Experiment gives WS2 (P63/mmc) a highest zone-centre phonon of 438 cm⁻¹ (at 300 K, by infrared reflectance, on a pressed pellet). PBE+D3(BJ) predicts that WS2 (P63/mmc) (+4.5% uniaxial strain along [1-100]) (remark: without LO-TO splitting) has a top zone-centre optical mode of 430 cm-1.

PET-MAD-S 1.6 (machine-learned potential) predicts that InAgBr2 (R3m) (remark: without LO-TO splitting) has a top zone-centre optical mode of 135 cm-1.

PET-MAD-S 1.6 (machine-learned potential) gives the barium calcium cadmium silicide BaCaCd2Si2 (Pmm2) (remark: without LO-TO splitting) a top zone-centre optical mode of 316 cm-1.

PBEsol predicts that the nickel tin carbide NiSnC (F-43m) (remark: without LO-TO splitting) has a top zone-centre optical mode of 253 cm-1.

LDA predicts that the scandium aluminum oxide ScAlO3 (Pm-3m) (remark: without LO-TO splitting) has a top zone-centre optical mode of 914 cm-1.

r2SCAN predicts that NaCl-type ThC (remark: without LO-TO splitting) has a top zone-centre optical mode of 115 cm-1.

PBE predicts that the indium aluminum phosphide InAl4P5 (R3m) (remark: without LO-TO splitting) has a top zone-centre optical mode of 458 cm-1.

LDA gives MgGeN2 (R3m) (+2% biaxial (0001) strain at constant perpendicular cell length) (remark: doubtful; without LO-TO splitting) a top zone-centre optical mode of 812 cm-1.

PET-OMat-S (machine-learned potential) predicts that In4PAs3 (Pmm2) (+3.6% biaxial (001) strain at constant perpendicular cell length) (remark: without LO-TO splitting) has a top zone-centre optical mode of 260 cm-1.

r2SCAN gives GeSO3 (P21/m) (remark: without LO-TO splitting) a top zone-centre optical mode of 939 cm-1.

MACE-MPA-0 (machine-learned potential) gives Rb2O6IBr (Cm) (remark: without LO-TO splitting) a top zone-centre optical mode of 779 cm-1.

PET-MAD-S 1.6 (machine-learned potential) gives TlCsFBr (P4mm) (remark: without LO-TO splitting) a top zone-centre optical mode of 222 cm-1.

When unstrained RbAgF3 (tetragonal distorted perovskite, I4/mcm) is measured, the highest zone-centre phonon is 477 cm⁻¹ (powder, 300 K, Raman). LDA predicts that the rubidium silver fluoride RbAgF3 (Pm-3m) (under uniaxial strain of +1% in the [111] direction, other dimensions fixed) (remark: without LO-TO splitting) has a top zone-centre optical mode of 467 cm-1.

When unstrained SnO2 (rutile, P42/mnm) is measured, the highest zone-centre phonon is 779.2 cm⁻¹ (powder, Raman). SevenNet-l3i5 (machine-learned potential) predicts that rutile SnO2 (P42/mnm) (-1.5% strain applied along the [100] axis) (remark: without LO-TO splitting) has a top zone-centre optical mode of 728 cm-1.

In the lab, unstrained Ge (4-layer polytype, P63/mmc) shows a highest zone-centre phonon of 299 cm⁻¹ (powder, Raman). AM05 predicts that hexagonal-diamond Ge (P63/mmc) (+1.2% shear strain between [11-20] and [0001]) (remark: without LO-TO splitting) has a top zone-centre optical mode of 300 cm-1.

PBE predicts that Re (P63/mmc) (+2% uniaxial strain along [0001]) (remark: without LO-TO splitting) has a top zone-centre optical mode of 160 cm-1.